Formula & Space group & Case & Method & Result & experiment \\
\hline
Fe$_2$Pt$_3$Ni$_3$ & Pmm2 & Pd replacing Pt (PdPt) (site 2 of 2), 16.7% Pd & GGA-PBEsol & lattice constant a 3.630 Å; lattice constant b 5.299 Å; lattice constant c 5.237 Å; mean distance from the doped site to its 12 nearest neighbours 2.637 Å; change in volume per atom -0.337 % & - \\
ScSbO$_4$ & Cmmm & - & GGA-PBE & lattice constant a 6.667 Å; lattice constant b 6.975 Å; lattice constant c 3.166 Å & - \\
Li$_2$SrGeS$_4$ & I-42m & under +0.8% of biaxial strain in the (001) plane & DFT-LDA & lattice constant a 6.505 Å; lattice constant c 7.510 Å & unstrained Li2SrGeS4 (I-42m): a = 6.542, c = 7.751 Å (293 K, diffraction) \\
Sn3SiGe4 & P3m1 & In substituting for Si, 1 in 4 & GGA-PBEsol & lattice constant a 4.233 Å; lattice constant c 13.92 Å; mean distance from the doped site to its 4 nearest neighbours 2.624 Å; change in volume per atom 1.460 % & - \\